r2SCAN predicts that the (001) surface of LaRh2Si2 (I4/mmm) (another cut) has a surface energy of 1.43 J/m2.
r2SCAN+rVV10 predicts that monoclinic HfO2 has a shear modulus of 105 GPa and a Young's modulus of 266 GPa. As measured, HfO2 (P21/c) has a shear modulus of 109.2 GPa (powder, sonic resonance at room temperature) and a Young's modulus of 240 GPa (monoclinic, 298 K).
r2SCAN predicts that ZrNb3In10 (No. 38) (slab: large) has an adsorption energy of H less that of N by r2SCAN of 0.78 eV.
r2SCAN gives NaTi2N3 (No. 164) an energy of formation of -1.50 eV/atom.